- MgZn2S3 [P3m1], -0.5% biaxial strain in the (0001) plane: optPBE-vdW volume 21.2 Å³ per atom
- TiWGe2Si2 [F222]: AM05 volume 14.3 Å³ per atom
- BaVZnF6 [P312]: HSE06 volume 16.0 Å³ per atom
- VMo3 [Fm-3m]: r²SCAN volume 15.0 Å³ per atom
- Ag2Cu3Zn [P4/mmm]: LDA volume 12.9 Å³ per atom
- MgSn5 [P-62m]: HSE06 volume 25.9 Å³ per atom
- paramontroseite VO2 [Pnma], +2.4% biaxial strain in the (010) plane: r²SCAN volume 11.0 Å³ per atom [experimental value: unstrained VO2 (Pnma): volume = 11.21 Å³/atom (diffraction)]
- Na2GeBr2Cl2 [Cmmm]: GGA-PBEsol volume 26.5 Å³ per atom